Simulation summary

formula & space group & system & method & remark & result & experiment \\
\hline
Gd$_{6}$WO$_{12}$ & R-3 & gap: own, wavelength: 248, period: 100, width: 30, height: 150 & Meep, on r2SCAN with the gap of VASP's r2SCAN & - & wire grid polarizer contrast ratio at 248 nm 13.7 dB; wire-grid polarizer transmittance at 248 nm 61 % & - \\
GaSe & P-6m2 & - & G0W0 with spin-orbit coupling & - & calculated band gap 2.15 eV & band gap 2.1 eV (layered bulk, photoluminescence) \\
ordered HgGe$_{0.5}$Si$_{0.5}$P$_{2}$ & I-4 & - & r2SCANh & - & magnetic moment 0.00 Bohr magnetons per atom & - \\
Fe$_{9}$Ti$_{7}$O$_{24}$ & P1 & - & r2SCAN+U+rVV10 & - & frequency of the lowest-lying optical mode 118 cm^-1 & - \\
La$_{3}$BiS$_{6}$(0001) surface & R-3 & - & r2SCAN+rVV10 & may be polar & surface energy γ 0.67 J/m2 & - \\
ordered Zr$_{0.25}$Ti$_{0.75}$N & R-3m & - & DFT-r2SCAN & - & volume per atom 10.1 Å3/atom & - \\
Li$_{6}$Mg$_{3}$Tl & P2$_{1}$/m & - & DFT-r2SCAN & - & volume per atom 19.7 Å3/atom & - \\
LaZnGeH & P3m1 & - & DD-RSH-CAM with spin-orbit coupling & - & calculated bandgap difference (lowest direct − fundamental, DD-RSH-CAM) 0.71 eV & - \\
Ti$_{2}$Pd$_{3}$Pt$_{3}$ & P6$_{3}$/mmc & - & phonons alone in r2SCAN, at 300 K & - & electronic mean free path ℓ at T = 300 K calculated with r²SCAN 18.4 nm & - \\
Ti3V2O9 & C2/c & - & r2SCAN+U & - & magnetic moment 0.00 Bohr magnetons per atom & - \\
InSiS$_{3}$ & P-31m & - & ensemble Monte Carlo (on r2SCAN's valleys corrected by HSE06) & - & electron ⟨v⟩ over the first 50 nm travelled at F = 100 kV/cm 1.60 10⁷ cm/s; electron v$_{d}$ (100 kV/cm) 1.10 10⁷ cm/s & - \\
CsLaTe$_{2}$ & R-3m & - & r2SCAN+rVV10 & - & volume per atom 42.9 Å3/atom & - \\
HoPt4 & Imma & - & phonons alone in r2SCAN, at 300 K & - & electronic mean free path ℓ at T = 300 K calculated with r²SCAN 7.8 nm & - \\
NbAs$_{3}$O$_{8}$ & Pc & - & DFT-r2SCAN & - & volume per atom 12.2 Å3/atom & - \\
AgZn$_{2}$InSe$_{4}$(101) surface & I-42m & - & DFT-r2SCAN & - & surface energy γ 0.42 J/m2 & - \\
ordered Cd$_{0.25}$Zn$_{0.75}$S & P-43m & - & Boltzmann equation in r2SCAN+rVV10 & - & proportion of κ$_{L}$ due to wave-like phonon tunnelling at 300 K (Boltzmann equation, r2SCAN) 1.10 %; max-to-min anisotropy ratio of the phonon thermal conductivity at 300 K from r²SCAN BTE calculations 1.00; worst-direction phonon thermal conductivity k$_{ph}$ at 300 K (Boltzmann transport, r2SCAN) 14.66 W/(m K); average frequency-normalised phonon linewidth at 300 K (Boltzmann transport, r2SCAN) 1.31 %; direction-averaged lattice contribution to the thermal conductivity at 300 K from Boltzmann transport theory at the r2SCAN level 14.66 W/(m K) & - \\
ThSc2Co9 & R-3m & - & r2SCAN+DMFT at 600 K with a fixed double counting & with mostly assumed scattering & electronic thermal conductivity κ$_{e}$ in the paramagnetic state at 600 K from DMFT 17.6 W/(m K) & - \\
Sr2SnO4 & P42/ncm & - & Boltzmann equation in r2SCAN & - & proportion of κ$_{L}$ due to wave-like phonon tunnelling at 300 K (Boltzmann equation, r2SCAN) 23.53 %; max-to-min anisotropy ratio of the phonon thermal conductivity at 300 K from r²SCAN BTE calculations 1.63; worst-direction phonon thermal conductivity k$_{ph}$ at 300 K (Boltzmann transport, r2SCAN) 1.68 W/(m K); average frequency-normalised phonon linewidth at 300 K (Boltzmann transport, r2SCAN) 4.36 %; isotropic average of the lattice thermal conductivity at 300 K at the r2SCAN level 2.39 W/(m K) & - \\
SrSnGeO$_{5}$ & C2/c & - & r2SCAN+rVV10 & - & magnetic moment 0.00 Bohr magnetons per atom & - \\
LiMn$_{3}$O$_{6}$ & C2/m & - & DFT-r2SCAN & - & ρ$_{calc}$ 4.18 g/cm3; E$_{hull}$ (compound itself excluded from the hull) 52 meV per atom; cohesive energy 4.90 eV atom⁻¹ & - \\
ordered Ga$_{1.5}$Al$_{0.5}$O$_{3}$ & P-1 & - & an independent-particle absorption spectrum (r2SCAN, shifted to HSE06's gap) & - & calculated blueshift of the optical absorption onset from the electronic band gap 0.10 eV; birefringence (λ = 589 nm) 0.016; refractive index at 589 nm 1.84 & - \\
ilmenite-type TiSnO$_{3}$(0001) surface & R-3 & - & r2SCAN+rVV10 & - & ionization energy 4.92 eV & - \\
antiperovskite Mn4N & Pm-3m & - & DFT-r2SCAN & - & volume per atom 12.6 Å3/atom & volume 11.57 Å³/atom (diffraction) \\
Zr$_{5}$C$_{4}$ & P-1 & - & DFT-r2SCAN & - & ρ$_{calc}$ 6.37 g/cm3; E$_{hull}$ (compound itself excluded from the hull) 1 meV per atom; cohesive energy 7.49 eV atom⁻¹; DOS(E$_{F}$) 0.30 per eV per atom & - \\
LuBi$_{3}$O$_{6}$ & R-3 & carriers: holes & HSE06 with spin-orbit coupling where it matters, at 300 K & - & density of states effective mass of holes calculated with the HSE06 hybrid functional 7.12 m_e & - \\
Th7Te12 & P-6 & (21-30) surface & r2SCAN+rVV10 & perhaps lowered by a distortion & surface energy γ 0.76 J/m2 & - \\
HfTi5C5 & C2/m & - & DFT-r2SCAN & - & ρ$_{calc}$ 6.24 g/cm3; E$_{hull}$ (compound itself excluded from the hull) 75 meV per atom; cohesive energy 7.09 eV atom⁻¹; DOS(E$_{F}$) 0.34 per eV per atom & - \\
MgCd$_{2}$S$_{3}$ & Cmc2$_{1}$ & - & r2SCANh & - & volume per atom 24.3 Å3/atom & - \\
La$_{4}$InSb$_{2}$ & I-42d & - & r2SCAN+rVV10 & - & rigidity modulus 28 GPa; elastic modulus (E) 71 GPa & - \\
SrErZn$_{4}$ & P6/mmm & - & r2SCAN with the coupling to phonons & - & γ (r2SCAN) 9.20 mJ/(mol K²) & - \\
Ti$_{2}$GeN & P6$_{3}$/mmc & - & r2SCAN, with independent particles & - & film extinction coefficient at 248 nm 2.23; n (film, λ = 248 nm) 2.32 & - \\
HoPtSn & P-62m & - & DFT-r2SCAN & - & volume per atom 21.3 Å3/atom & volume 21.00 Å³/atom (diffraction) \\